{"compound": "ordered Sc0.4In0.2Al0.4N", "space_group": "Immm", "system": "under an applied pressure of 3 GPa", "method": "DFT (LDA)", "computed band gap [eV]": 1.29}
{"compound": "RbYOTe", "space_group": "Pmm2", "system": "(001)-plane biaxial strain: -2.25%, cell clamped out of plane", "method": "DFT (LDA)", "computed band gap [eV]": 0.00}
{"compound": "GeSiCSn", "space_group": "R3m", "method": "rVV10", "computed band gap [eV]": 0.00}
{"compound": "HfSiC2", "space_group": "P3m1", "method": "HSE06@PBE", "computed band gap [eV]": 1.34}
{"compound": "MoSSe", "space_group": "Cm", "system": "+1.5% isotropic strain within the (100) plane", "method": "DFT (PBEsol)", "computed band gap [eV]": 0.52, "experiment": "MoSSe (Janus 1H monolayer, P3m1): optical gap 1.75 eV (monolayer, 77 K, photoluminescence)"}
{"compound": "In4Ga3P6As", "space_group": "Cm", "system": "applied [010]–[100] shear of +1.12%", "method": "DFT (PBEsol)", "computed band gap [eV]": 0.72}
{"compound": "Hf3ZrNb2N6", "space_group": "P3m1", "method": "r2SCAN+rVV10", "computed band gap [eV]": 0.00}
{"compound": "ordered KBr0.75Cl0.25", "space_group": "Pm-3m", "method": "PBEsol+D3", "computed band gap [eV]": 4.53}
{"compound": "Li2Co3TaO8", "space_group": "R-3m", "system": "uniaxial strain ε = -1% along [0001]", "method": "GLLB-SC", "computed band gap [eV]": 2.46}
{"compound": "Sr2ScS3F", "space_group": "I4mm", "system": "at 3 GPa", "method": "DFT (PBE)", "computed band gap [eV]": 1.75}
{"compound": "La2O3", "space_group": "P6/mmm", "system": "started as P-62m", "method": "GW (G0W0@PBE)", "computed band gap [eV]": 2.60, "experiment": "La2O3 (hexagonal, P-3m1): band gap 5.8 eV"}
{"compound": "MoSTe", "system": "2D sheet, uniaxial strain of +1% parallel to the shortest primitive vector", "method": "HSE06@PBE", "computed band gap [eV]": 1.47}
{"compound": "chalcopyrite CdSiAs2", "space_group": "I-42d", "method": "DFT (LDA)", "computed band gap [eV]": 0.65, "experiment": "band gap 1.55 eV"}
{"compound": "BaSrZrSnO6", "space_group": "F-43m", "system": "(001)-plane biaxial strain: +2.4%, cell clamped out of plane", "method": "DFT (PBEsol)", "computed band gap [eV]": 3.75}
{"compound": "diamond cubic Si", "space_group": "Fd-3m", "method": "GW (G0W0@LDA)", "computed band gap [eV]": 1.22, "experiment": "band gap 1.12 eV (diamond structure)"}
{"compound": "ordered Cd0.5Zn0.5Se0.25S0.25Te0.5", "space_group": "P3m1", "method": "GLLB-SC", "computed band gap [eV]": 1.45}
{"compound": "Hg6Si2O7", "space_group": "C2/m", "system": "+1.6% uniaxial strain along [100], other dimensions held", "method": "HSE06@PBE", "computed band gap [eV]": 1.86}
{"compound": "Zr2SiGe", "space_group": "Immm", "system": "on the lattice of Ti2SiGe", "method": "DFT (PBE)", "computed band gap [eV]": 0.00}
{"compound": "ScBi2GaO6", "space_group": "R-3", "system": "on the lattice of ScBi2AlO6", "method": "hybrid DFT (HSE06)", "computed band gap [eV]": 3.78}
{"compound": "ZrGeSi2O8", "space_group": "Imm2", "method": "HSE06@PBE", "computed band gap [eV]": 4.55}
{"compound": "Ga2AlP3", "space_group": "I-4m2", "method": "RPBE+D3", "computed band gap [eV]": 1.72}
{"compound": "Au6InSn", "space_group": "P4/mmm", "method": "rSCAN", "computed band gap [eV]": 0.00}
{"compound": "tungsten disilicide (WSi2)", "space_group": "P4/mmm", "method": "DFT (PBEsol)", "computed band gap [eV]": 0.00, "experiment": "WSi2 (hexagonal, P6222): band gap 0.4 eV (film, from temperature dependence of resistivity, resistivity versus temperature)"}
{"compound": "RbTcO4", "space_group": "I41/a", "system": "at 3 GPa", "method": "mBJ", "computed band gap [eV]": 4.08}